Crystal & Symmetry & System & Functional & Remark & Result & measured \\
\hline
rhombohedral Mn$_{2}$NiAuAs$_{2}$ & R3m, #160 & - & PET-OMat-S (machine-learned potential) & - & atomic volume 17.4 Å3/atom & - \\
Mg6SeTe5 & Cmmm & +0.8% biaxial strain in the (001) plane & PBEsol & - & strain energy E$_{s}$ 1.062 meV/atom; mean in-plane stress (negative in compression) 0.855 GPa & - \\
AlSc4N5 & R-3m & - & PBE & without LO-TO splitting & top zone-centre optical mode 678 cm^-1 & - \\
rhombohedral CdSnAs$_{2}$ (cadmium tin arsenide) & R$\bar{3}$m, #166 & - & SevenNet-l3i5 (machine-learned potential) & - & atomic volume 23.5 Å3/atom & - \\
rhombohedral InGaNAs & R3m, #160 & - & PET-OMat-S (machine-learned potential) & - & ΔH$_{f}$ -0.10 eV/atom & - \\
BaCaOSe & P4/mmm & at 3 GPa & GLLB-SC & doubtful & m$_{h}$* (harmonic average over directions) 1.011 m_0 & - \\
L10 NiFe & P4/mmm & - & LDA & - & net magnetic moment μ 1.45 Bohr magnetons per atom & NiFe (alloy, Fm-3m): saturation moment per atom = 1.64 μB (magnetic induction) \\
edgarbaileyite (Hg$_{6}$Si$_{2}$O$_{7}$) & - & +2% biaxial strain in (010), no Poisson relaxation & PBEsol & - & average nearest-neighbor distance ⟨d$_{NN}$⟩ 1.871 Å; shortest Hg–X distance (X in the first shell) 2.185 Å; maximum distance from Hg to its first-shell neighbors 2.200 Å & - \\
Cs3Na2Cl5 & P4/mmm & - & LDA & - & atomic volume 26.8 Å3/atom & - \\
Ti2GaSeS2 & C2 & - & PBE & - & electronic density of states near the Fermi level (within about 0.4 eV) 0.630 states/eV per atom & - \\
PbSi7C4Ge4 & P3m1 & - & PBE & - & electronic density of states near the Fermi level (within about 0.4 eV) 0.152 states/eV per atom & - \\
tetragonal K$_{4}$SrSe$_{2}$I$_{2}$ & P4/mmm, #123 & - & PBEsol & without LO-TO splitting & top zone-centre optical mode 207 cm^-1 & - \\